Simulation summary

[EAM (force field)] Ta2Ni2Al (P4/mbm): volume = 14.8 Å³ per atom
[PET-OMAD-S (machine-learned potential)] Cu₆Hf₂TaAs₆ (P-31m), (11-20) in-plane biaxial strain of +3%: volume = 16.7 Å³ per atom
[GGA-PBEsol] Hf₃Zr₃GaBi₂ (P-62m), (11-20) in-plane biaxial strain of +1.5%: volume = 22.1 Å³ per atom
[r²SCAN] OsPd₈ (I4/mmm): volume = 14.8 Å³ per atom
[GGA-PBEsol] Pb₂V₃O₈ (C2/m): volume = 12.9 Å³ per atom
[rev-vdW-DF2] ZrNbSnS6 (Cm): volume = 21.7 Å³ per atom
[r²SCAN] MgRh₂S₄ (Fd-3m): volume = 18.4 Å³ per atom
[GGA-PBEsol] Y₄AgAuZn₂ (Pmm2): volume = 22.2 Å³ per atom
[GGA-PBEsol] Sc2MnCdC (P4/mmm) (remark: not the ground state; doubtful): volume = 15.5 Å³ per atom
[PET-OMat-S (machine-learned potential)] PtNi (P2₁3): volume = 13.7 Å³ per atom
[GGA-PBEsol] Sc₄PtNi₂Al (R-3m), (0001) in-plane biaxial strain of -1%: volume = 16.6 Å³ per atom
[LDA] Ti₂NbVO₈ (Pmmm): volume = 10.3 Å³ per atom
[PET-OMat-S (machine-learned potential)] Y₃Co₄As₄ (Immm): volume = 17.1 Å³ per atom
[GGA-PBEsol] Ta3N5 (Cmcm), -3% uniaxial strain along [001]: volume = 12.5 Å³ per atom; vs observed: unstrained Ta3N5 (Cmcm): volume = 12.73 Å³/atom (diffraction)
[r²SCAN] Zr₄N₃ (Cmmm), (001) in-plane biaxial strain of -1.2%: volume = 13.6 Å³ per atom
[HSE] Na₂LiWO₃F₃ (R3): volume = 12.6 Å³ per atom
[GFN1-xTB (tight binding)] MoRh₈ (I4/mmm): volume = 14.8 Å³ per atom
[GGA-PBEsol] Co₂Ti₃O₈ (C2/m): volume = 10.4 Å³ per atom
[r²SCAN] Ag₂CdSiS₂Se₂ (C2), (001) in-plane biaxial strain of +1.6%: volume = 24.1 Å³ per atom
[mBEEF] L12 TiAl₃, under uniaxial strain of -3% in the [110] direction: volume = 15.1 Å³ per atom
[PET-OMat-S (machine-learned potential)] ordered Hg₀.₆Zn₀.₄S (Cm): volume = 24.0 Å³ per atom
[PET-OMat-S (machine-learned potential)] Cr₂MoCu₁₂ (I4/m): volume = 12.5 Å³ per atom
[rVV10] C₁₀H₆Cl₂N₂O₄ (P-1), (001) in-plane biaxial strain of +1%: volume = 11.7 Å³ per atom; vs observed: unstrained C10H6Cl2N2O4 (P-1): volume = 12.06 Å³/atom (200 K, diffraction)
[GGA-PBEsol] Rb2K2Zn2SiGe (Cm): volume = 31.7 Å³ per atom